[r²SCAN] beta-Ti3Au, Ag(Au) center, 1 in 8: unit cell dimension a = 5.093 angstrom, average nearest-neighbor distance at the 12-coordinate dopant site = 2.861 angstrom, atomic volume change ΔΩ/Ω0 = 0.237 %
[HSE06@PBE] orthorhombic BiSI (Pnma), (010) face, 8.3 Å film: theoretical E_gap = 2.88 eV; vs measured: bulk BiSI (Pnma): band gap = 1.63 eV (band-edge photoluminescence peak at room temperature)
[r2SCAN+D3(BJ)] hexagonal InGaS2 (P6_3mc), two-dimensional crystal, 2 layers: CBM effective mass = 0.22 m₀
[PBE0@PBE] tetragonal LaNbO4, (001) face, 5.7 Å film: theoretical minimum direct energy gap = 6.959 eV; vs measured: bulk LaNbO4 (monoclinic fergusonite, C2/c): band gap = 4.35 eV (powder, UV-vis diffuse reflectance)